DFT results

PET-OMat-S (machine-learned potential) predicts that tetragonal FeCo2Pd [P4mm, #99] has a volume per atom of 12.3 Å^3/atom.
HSE06@PBE gives orthorhombic WMoSe4 [Pmma, #51] (+1% equibiaxial strain in (100)) a theoretical minimum vertical band gap of 1.571 eV. As measured, unstrained WMoSe4 (alloy, P63/mmc) has a smallest direct gap of 1.56 eV (optical absorption at room temperature).
DFT-PBE gives tetragonal NaAg2SbS4 [I-42m, #121] (under 2 GPa pressure) a relative change in volume ΔV/V_0 of -4.778 %.
DFT-PBE gives orthorhombic K2LiCoP2 [Ibam, #72] a volume per atom of 21.8 Å^3/atom.
DFT-PBE predicts that cubic TiMoHf2 [Fm-3m, #225] (remark: doubtful) has a total magnetic moment per atom of 0.43 μB per atom.
PET-MAD-S 1.6 (machine-learned potential) gives hexagonal Mg2LaTe3F [P-6m2, #187] (+1.6% equibiaxial strain in (0001)) a ΔE vs. the undeformed cell of 5.472 meV atom⁻¹ and an average in-plane stress (tensile positive) of 2.089 GPa.
PET-OMat-S (machine-learned potential) gives monoclinic La2PbSnS6 [P21/c, #14] a volume per atom of 25.8 Å^3/atom.
DFT-PBEsol predicts that cubic HfZrNb4 [F-43m, #216] (cell parameters taken from HfZrW4) has an average nearest-neighbor distance of 2.827 Å and a mean bond length between the Nb site and its 6 nearest neighbours of 2.674 Å.